DFT results

Ta2O5 (Cmmm), (010) surface, 19.5 Å film; PBE; IP 5.58 eV
Zr2SnSiO8 (I-4m2); RPBE (remark: doubtful: it includes the strain energy of another functional's geometry); enthalpy of formation -2.49 eV per atom
In6N5As (R3); PET-OMAD-S (machine-learned potential); C44 36.80 GPa; isotropic Poisson ratio (VRH) 0.321; H_V (empirical estimate) 6.708 GPa
laffittite (HgAgAsS3); HSE06; calculated energy gap 2.09 eV; vs measured: optical gap 1.9 eV (at an unstated temperature)
Ba2ZrMnO6 (P4/mmm); HSE06 (remark: not the ground state); maximum local spin moment 2.712 μ_B
(100)-oriented orthorhombic palladium monosilicide surface, 11.1 Å film; PBEsol; E_vac − E_F 4.92 eV
(010)-oriented GaPd2 surface (Pnma, No. 62), 6.2 Å film; PBE; surface energy γ 1.33 J m⁻²
Heusler MnNi2Si, neutral point defect Si_Ni, 32-atom cell; PBEsol; avg. 1NN radial relaxation around the defect (+ outward, − inward) 0.047 Å; maximum host-atom displacement 0.121 Å
gamma-brass Cd8Au5; PBE; unit-cell parameter a 10.12 Å; vs measured: a = 9.998 Å (gamma-brass type (D8_2))
WSSe (P-3m1, No. 164), ultrathin sheet, 1 layer; PBE (remark: doubtful); IP 4.97 eV
Y2RhZn (P4/mmm), neutral Rh vacancy, 32-atom cell, from the pure elements; SevenNet-0 (machine-learned potential); E_f 2.00 eV
SnGeO4 (Pmn21); MACE-MPA-0 (machine-learned potential); V/N 11.1 Å³/atom
In3P2As (Imm2, No. 44); PBE; lowest optical phonon frequency at Γ (imaginary shown as negative) 57.14 cm^-1
Pd3CoN (P4/mmm, No. 123); PBE; mass per unit volume 9.971 g/cm3; average distance from each atom to its closest neighbor 2.133 Å; average distance between Co and its 2 nearest neighbours 1.817 Å; average distance between Pd and its 2 nearest neighbours 2.344 Å
Sn5Si3 (P-43m); PBEsol; Voigt–Reuss–Hill shear modulus 32.24 GPa; VRH Young's modulus 80.93 GPa; Γ-point frequency of the computational cell's topmost phonon branch 326.0 cm^-1; mixing enthalpy (reference states: Si and Sn, both in space group Fd-3m) 133.2 meV/atom
(010)-oriented Al3Cu2Ir surface (Cmmm, No. 65), 18.8 Å film; PET-OMat-S (machine-learned potential); surface energy γ 1.11 J m⁻²